First-principles data

[AM05] SnSi2 in I41/amd, -0.75% biaxial strain in the (001) plane (remark: doubtful: the gap is so narrow that the bands may be crossed or inverted): calculated bandgap energy = 0.1 eV
[r2SCAN] CaGa3 in Pm-3m: calculated bandgap energy = 0.0 eV
[HSE06] Sc2InN3 in Immm, at 5 GPa: calculated bandgap energy = 2.2 eV
[PBEsol] Nb3In in Pm-3n, at 12 GPa: calculated bandgap energy = 0.0 eV; vs measured: Nb3In (Pm-3n) at ambient pressure: band gap 0 eV (a metal, no gap)
[HISS] HfV2O4 in I41/amd: calculated bandgap energy = 4.3 eV
[HSE06] sodium diselenide in R3m, on the lattice of NaS: calculated bandgap energy = 1.3 eV
[r²SCAN+D3(BJ)] rocksalt zirconium nitride, -3% biaxial strain in the (111) plane: calculated bandgap energy = 0.0 eV; vs measured: unstrained ZrN (Fm-3m): band gap 0 eV (a metal, no gap)
[rMS-RPBEl] Y3In3ZrTe8 in R-3m: calculated bandgap energy = 0.0 eV
[MS1] CuAuZnGeSe4 in I-4: calculated bandgap energy = 0.0 eV
[HSE06] GaAlNP in R3m, -1% biaxial strain in the (0001) plane: calculated bandgap energy = 0.0 eV
[r2SCAN] YbNi2Si2 in I4/mmm: calculated bandgap energy = 0.0 eV
[r2SCAN] La2PtGa in Amm2: calculated bandgap energy = 0.0 eV
[PBEsol] Pb2LaNbO6 in I4/m: calculated bandgap energy = 1.5 eV
[PBEsol] Ba2Sr2P2O in I4/mmm, -1% biaxial strain in the (001) plane: calculated bandgap energy = 0.5 eV
[HISS+SOC] Ba2RhPd in R3m, +2.25% uniaxial strain along [1-100]: calculated bandgap energy = 0.0 eV
[optB88-vdW] ordered Sn0.5Si0.125Ge0.375 in R3m: calculated bandgap energy = 0.0 eV